crystal, space group, system, theory, remark, V/N [Å³ per atom], experimental value
Sc2SeS, P63/mmc, -, DFT-HSE06, -, 19, -
Al3Ru5, P-6m2, -, PET-OMAD-S (machine-learned potential), -, 14, -
SnTaNbO6, Cm, +0.5% biaxial strain in the (001) plane, Hartree-Fock, doubtful: it relaxed to a cell whose proportions differ from the given one's by over 8%, 17, -
In2WSbO8, Cmmm, -, DFT-r2SCAN, -, 12, -
La3ZnIn2, P4/mmm, +1.5% biaxial strain in the (001) plane, DFT-PBEsol, -, 28, -
TeO3 (tellurium(VI) oxide), Pnma, -, DFT-r2SCAN, -, 12, TeO3 (R-3c): volume 11.27 Å³/atom (diffraction)
Ca3Al3Si2TaO14, P321, -, SevenNet-0 (machine-learned potential), -, 12, -
MgCa2Te2S, Immm, -, DFT-r2SCAN, -, 28, -
C49 zirconium disilicide, -, +1.5% uniaxial strain along [100], PET-OMat-S (machine-learned potential), -, 17, unstrained ZrSi2 (Cmcm): volume 16.71 Å³/atom (diffraction)
scheelite-type hafnium(IV) silicate, I41/a, +2.4% biaxial strain in the (110) plane, MACE-MPA-0 (machine-learned potential), -, 10, unstrained HfSiO4 (I41/amd): volume 10.73 Å³/atom (diffraction)
InZn2LiO4, I-42m, -, MACE-MPA-0 (machine-learned potential), -, 13, -
ThCr2Si2-type Ni2LaAs2, -, -0.75% biaxial strain in the (001) plane, DFT-HSE06, -, 17, -